Simulation summary

SnCu, film, in (10-10) orientation,, about 11 Å thick; DFT (LDA); vacuum work function 4.61 eV
WMoGeSi3 [Amm2], (010) slab, 6.8 Å film; PBE+rVV10L; vacuum work function 4.36 eV
Ni3Al4 [C2/m], (001) slab, 9.1 Å film; DFT-PBEsol; vacuum work function 4.51 eV
NiO [Fm-3m], (001) surface, 6.1 Å film; PBEsol+U (remark: doubtful); vacuum work function 4.29 eV [experiment: NiO (NaCl type, Fm-3m): work function = 5.55 eV]
Heusler LiAg2In, (110) slab, 4.7 Å film; DFT-PBE; vacuum work function 3.70 eV
PtCoGeSi [P4mm], (110) slab, 7.0 Å film; vdW-DF-C09; vacuum work function 4.93 eV
HfZrIn2 [P2_1/m], (010) slab, 4.1 Å film; DFT (LDA); vacuum work function 4.33 eV
TiCoSi [Pnma], (100) surface, 12.1 Å film; DFT-PBE; vacuum work function 4.80 eV
LaSbTe [P4/nmm], (100) surface, 6.5 Å film; PBE+D3(BJ); vacuum work function 4.19 eV
D0a TaNi3, (100) slab, 4.2 Å film; DFT-PBEsol; vacuum work function 4.97 eV
CoNiGe2 [Pmc2_1], (010) slab, 5.9 Å film; DFT-PBEsol; vacuum work function 4.42 eV
Pt2Si [Pnma], (010) surface, 7.3 Å film; DFT-PBE; vacuum work function 4.82 eV [experiment: Pt2Si (I4/mmm): work function = 5.17 eV (photoemission in ultrahigh vacuum)]
AuBi2 [Fm-3m], (111) slab, 4.1 Å film; r2SCAN+D4; vacuum work function 4.11 eV
AuCu2Sn [Ama2], (100) slab, 4.3 Å film; PBE+rVV10L; vacuum work function 4.55 eV
iron monosilicide, film, in (10-10) orientation,, about 7 Å thick, with Ge for the outermost Si; DFT-PBE; vacuum work function 4.46 eV
TiSn4S10, Cl_S (site 1 of 5) in a sheet, 5% Cl; DFT-r2SCAN; vacuum work function 5.66 eV
delta′-dititanium nitride, (110) slab, 7.3 Å film; DFT-PBE; vacuum work function 3.32 eV
PtCoO2 [R-3m], (11-20) surface, 7.1 Å film; r2SCAN+rVV10; vacuum work function 4.68 eV
FeRh, (110) film, about 10 Å thick, with Al for the outermost Fe; DFT (LDA); vacuum work function 4.89 eV
Si2GeC [Cm], (010) surface, 5.2 Å film; DFT-PBEsol; vacuum work function 4.67 eV
L10 PdNi, (110) slab, 9.4 Å film; DFT-PBEsol; vacuum work function 5.09 eV
TaSn2S3Se3 [Cm], free-standing 2D crystal, 2 layers; optB86b-vdW (remark: doubtful); vacuum work function 5.58 eV
TiSSe [P3m1], free-standing 2D crystal, 1 layer; PBE+D3(BJ) (remark: doubtful); vacuum work function 5.38 eV
KCu3S2 [C2/m], (100) slab, 6.6 Å film; PBE+D3; vacuum work function 3.29 eV